| Compound | Space group | System | Functional | Remark | Highest-frequency Γ mode without LO–TO splitting [1/cm] | experimental value |
|---|---|---|---|---|---|---|
| LiInSb | P-3m1 | - | PET-MAD-S 1.6 (machine-learned potential) | without LO-TO splitting | 299 | - |
| MnCuZn6 | P4/mmm | +2% biaxial (001) strain at constant perpendicular cell length | hybrid DFT (HSE06) | without LO-TO splitting | 190 | - |
| MgTiCuZn | F-43m | - | SevenNet-l3i5 (machine-learned potential) | without LO-TO splitting | 265 | - |
| In3AlO6 | P-6m2 | under uniaxial strain of +0.8% in the [11-20] direction | DFT (r2SCAN) | without LO-TO splitting | 766 | - |
| Sc4SbTe4 | C2/m | [001] axis strained by -3%, remaining dimensions unchanged | PET-MAD-S 1.6 (machine-learned potential) | without LO-TO splitting | 229 | - |
| Li8SF6 | R-3 | - | PET-MAD-S 1.6 (machine-learned potential) | without LO-TO splitting | 577 | - |
| Pt2AuAl | P4/mmm | - | optB88-vdW | without LO-TO splitting | 205 | - |
| CoAuBi3 | P21/m | - | DFT (PBEsol) | without LO-TO splitting | 239 | - |
| Sr2H3Br | P-3m1 | - | r²SCAN+D3(BJ) | without LO-TO splitting | 1034 | - |
| Mg3ZnSe2Te2 | R3m | on the lattice of Cd3ZnSe2Te2 | PET-OMat-S (machine-learned potential) | without LO-TO splitting | 278 | - |
| spinel zinc gallium oxide | - | under uniaxial strain of -1.5% in the [110] direction | SevenNet-0+D3(BJ) (machine-learned potential) | without LO-TO splitting | 679 | unstrained ZnGa2O4 (Fd-3m): highest zone-centre phonon = 714 cm⁻¹ (Raman) |
| AgGa2Al5 | Fmmm | - | DFT (PBEsol) | without LO-TO splitting | 318 | - |
| half-Heusler MgPtSb | F-43m | - | hybrid DFT (HSE06) | without LO-TO splitting | 242 | - |
| BaLa2SnO6 | R3 | - | MACE-MPA-0 (machine-learned potential) | without LO-TO splitting | 535 | - |
| La3As2Se | Immm | - | HISS | without LO-TO splitting | 175 | - |
| ScNi2B2 | C2/c | - | DFT (PBEsol) | without LO-TO splitting | 921 | - |
| PdTe | R-3m | - | r²SCAN+rVV10 | without LO-TO splitting | 202 | - |
| FrLi3S2 | P-3m1 | +2% biaxial (10-10) strain at constant perpendicular cell length | DFT (r2SCAN) | without LO-TO splitting | 656 | - |
| MgCu2Sn2 | C2/m | - | AM05 | without LO-TO splitting | 234 | - |
| NaTlSe2S | Cm | - | DFT (PBEsol) | without LO-TO splitting | 313 | - |
| SrPdF6 | R-3 | - | DFT (PBEsol) | without LO-TO splitting | 582 | - |
| Ni2Te | Cmcm | - | DFT-LDA | without LO-TO splitting | 286 | - |
| Ag2InScSe3S | P1 | - | DFT (PBEsol) | without LO-TO splitting | 342 | - |
| KInS | Pnma | - | DFT (r2SCAN) | without LO-TO splitting | 226 | - |